Compound & Symmetry & Case & Theory & Remark & Result & measured \\
\hline
InGa3Al4As8 & R3m & - & HISS & - & computed minimum vertical band gap 1.819 eV; direction-averaged hole mass m_h (harmonic mean) 0.303 m0 & - \\
TiNi2P2 & I4/mmm & - & DFT-LDA & - & cell volume per atom 11.8 Å^3/atom & - \\
InBiTa2O8 & P-1 & +1.6% biaxial strain in the (001) plane, other dimensions held & RS-DDH+SOC & - & computed minimum vertical band gap 4.610 eV & - \\
LaLuCu2O2Se2 & P4mm & -2.4% uniaxial strain along [100], other dimensions held & r2SCAN meta-GGA & - & wavenumber of the lowest-lying optical phonon at the Brillouin zone centre (negative if imaginary) 53.21 cm^-1; average high-frequency dielectric constant 7.330; direction-averaged n(0) 2.708 & - \\
NaIn2GaF6 & Fm-3m & - & DFT (PBEsol) & - & formation enthalpy -2.28 eV atom⁻¹ & - \\
La2TiNbGe2 & P-4m2 & +1% biaxial strain in the (001) plane & HSE06 hybrid DFT & - & computed electronic band gap 0.00 eV & - \\
wurtzite InSb & - & -4.5% biaxial strain in the (0001) plane & DFT (PBEsol) & without LO-TO splitting & highest Γ-point phonon frequency 189 cm^-1 & unstrained InSb (F-43m): highest zone-centre phonon 179.5 cm⁻¹ (300 K, THz-TDS and far-FTIR reflectivity) \\
NbVAl & Imma & - & PET-OMat-S (machine-learned potential) & - & cell volume per atom 15.8 Å^3/atom & - \\
Na2NiPd2 & C2/m & - & r2SCAN meta-GGA & doubtful & maximum zone-centre vibrational frequency of the computational cell 281.5 cm^-1; mixing enthalpy with respect to Immm Na2Pd3 and Immm Na2Ni3 -16.89 meV atom⁻¹ & - \\
In7P2As3Sb2 & R3m & -0.75% uniaxial strain along [1-100] & DFT (PBEsol) & - & wavenumber of the lowest-lying optical phonon at the Brillouin zone centre (negative if imaginary) 21.89 cm^-1 & - \\
SrGeBr & R-3m & - & HSE06 hybrid DFT & doubtful: the gap is so narrow that the bands may be inverted & direction-averaged hole mass m_h (harmonic mean) 0.874 m0 & - \\
HgZnCdSe3 & Cc & -2% uniaxial strain along [010] & Stillinger-Weber (force field) & - & wavenumber of the lowest-lying optical phonon at the Brillouin zone centre (negative if imaginary) 61.10 cm^-1 & - \\
HfIr2Ga & I4/mmm & -1.6% biaxial strain in the (001) plane & DFT-LDA & - & computed electronic band gap 0.00 eV & - \\
ScMnCo4 & F-43m & - & OFR2 & - & net magnetic moment μ 1.56 μ_B/atom & - \\
CuAu-ordered InGaP2 & P-4m2 & +0.5% uniaxial strain along [001] & GFN1-xTB (tight binding) & - & E_strained − E_unstrained 0.118 meV atom⁻¹; σ (uniaxial, tension positive) 0.307 GPa & - \\
Hf2Ti2CN3 & Cmmm & - & MACE-MPA-0 (machine-learned potential) & without LO-TO splitting & highest Γ-point phonon frequency 681 cm^-1 & - \\